First-principles data

| crystal | space group | system | functional | result | expt. |
|---|---|---|---|---|---|
| Lu3CAs | Cmcm | on the lattice of Sc3CAs | r²SCAN | nearest-neighbor distance averaged over all atoms 2.403 Å; average Lu-site bond length (2 nearest neighbors) 2.330 Å | - |
| SrMnSn | P4/nmm | - | AM05 | net magnetic moment μ 0.00 μ_B/atom | - |
| C$_{5}$H$_{13}$Cl$_{3}$N$_{2}$Zn | #4 | - | HSE06+D3 | atomic volume 10.8 Å3/atom | volume = 11.21 Å³/atom (293 K, diffraction) |
| S$_{3}$SeTe$_{3}$Zn$_{7}$ | #160 | - | r²SCAN | density of electronic states g(E) within roughly 0.4 eV on either side of the Fermi level 0.210 states/eV per atom | - |
| CdPtSn | #216 | in the MgPtSn lattice | HSE06 | density of electronic states g(E) within roughly 0.2 eV on either side of the Fermi level 0.329 states/eV per atom; average Fermi velocity 12.92 10⁵ m/s; polycrystalline shear modulus in the Voigt-Reuss-Hill approximation 27.98 GPa; VRH Young's modulus 78.37 GPa; elastic stiffness c11 166.6 GPa; elastic stiffness c12 113.7 GPa | - |
| Hf$_{2}$O$_{8}$TiV | #21 | +2% biaxial strain parallel to (100), zero out-of-plane strain | WC | calculated energy gap 0.00 eV | - |
| ordered RuAs$_{1.5}$P$_{0.5}$ | #6 | - | MVS | strong-absorption onset (α = 10 μm⁻¹) 1.441 eV; power reflection coefficient at 589 nm 43.17 %; refractive index at a wavelength of 589 nm 4.615; imaginary part of the refractive index at 589 nm 0.976; refractive index at a wavelength of 193 nm 1.781; imaginary part of the refractive index at 193 nm 3.037 | - |
| Cl$_{6}$MgSn | #149 | - | r²SCAN | E$_{f}$ -1.43 eV/atom | - |
| Mn2CoAl3 | P4/mmm | -3% biaxial strain in the (001) plane | GGA-PBEsol | (001) out-of-plane strain 4.251 % | - |
| Rb2TaNbO6 | Imm2 | +2.25% shear strain between [010] and [100] | HSE06 | calculated energy gap 3.85 eV | - |
| NTi$_{2}$Zn MAX phase | - | (0001)-plane biaxial strain: +2% | CHGNet 0.3.0 (machine-learned potential) | E$_{strained}$ − E$_{unstrained}$ 5.867 meV per atom; average in-plane stress (σ$_{xx}$ + σ$_{yy}$)/2 (tensile > 0) 3.380 GPa | - |
| ClEuF | #129 | +2% axial strain along [001] at fixed cross-section | PBEsol+SOC | net magnetic moment μ 2.32 μ_B/atom | - |